| Crystal | Symmetry | System | Method | Remark | Result | experiment |
|---|---|---|---|---|---|---|
| In | R-3m | - | r2SCAN | - | volume 26.9 Å³/atom | In (I4/mmm): volume = 25.49 Å³/atom (diffraction) |
| rhombohedral gadolinium oxide GdO | R3m, rhombohedral | - | LDA | - | magnetic moment 0.00 μB/atom | - |
| CdMg7 | P-6m2 | - | LDA | - | volume 21.0 Å³/atom | - |
| hcp Co | - | - | PBE | without LO-TO splitting | highest zone-center phonon 236 cm-1 | - |
| Pb2ZrSnO6 | P4mm | -0.75% biaxial strain in the (100) plane | PBEsol | - | energy relative to the unstrained cell 1.618 meV/atom; mean in-plane stress, positive in tension -2.211 GPa | - |
| tetragonal sodium tin sulfide Na₄SnS₄ | P4̄2₁c, tetragonal | [110] axis strained uniaxially by +2% | PBE | - | volume 24.8 Å³/atom | - |
| monoclinic tantalum vanadium selenide TaVSe₅ | P2/m, monoclinic | - | PBEsol | - | mean distance from the Se site to its first shell of neighbours 2.459 Å | - |
| monoclinic GeSi₂N₄ | P2₁/m, monoclinic | -1% (010) biaxial strain | PBEsol | - | hole mass (harmonic mean over directions) 1.066 m_e | - |
| Na2Ge2Se5 | Cmcm | -0.8% uniaxial strain along [010] | MACE-MPA-0 (machine-learned potential) | - | volume 28.8 Å³/atom | unstrained Na2Ge2Se5 (Cmcm): volume = 27.66 Å³/atom (diffraction) |
| trigonal AlB₅N₅P | P3m1, trigonal | P = 4 GPa | PBE+D3(BJ) | - | lattice constant a 2.642 Å; lattice constant c 18.04 Å; density 2.773 g/cm³; mean distance to the nearest neighbour 1.599 Å; shortest distance from B to its first shell of neighbours 1.525 Å; longest distance from B to its first shell of neighbours 1.800 Å | - |
| trigonal ordered SnS₁.₅Te₀.₅ | P3m1, trigonal | - | PBE+D3(BJ) | - | formation energy -0.20 eV/atom | - |
| Cs2Nb2I3Br3 | Amm2 | -0.5% biaxial strain in the (001) plane | HSE06@PBE | - | calculated smallest direct gap 1.647 eV | - |